{"compound": "Zn2AsBr", "space_group": "P2", "system": "-1.6% biaxial strain in the (001) plane", "method": "PBE+D3(BJ)", "calculated VBM–CBM gap [eV]": 0.22}
{"compound": "corundum-type gallium sesquioxide", "system": "[1-100] axis strained uniaxially by +0.75%", "method": "LDA", "average electron effective mass [m_0]": 0.23, "lab value": "Ga2O3 (alpha (corundum, rhombohedral), R-3c): electron mass 0.316 m_e (film, along c, infrared ellipsometry)"}
{"compound": "BiInN2", "space_group": "R-3m", "method": "PET-OMat-S (machine-learned potential)", "remark": "without LO-TO splitting", "ω_max(Γ) [cm^-1]": 432}
{"compound": "TaNbP2", "space_group": "P3m1", "method": "MACE-MPA-0 (machine-learned potential)", "atomic volume [Å³/atom]": 15.8}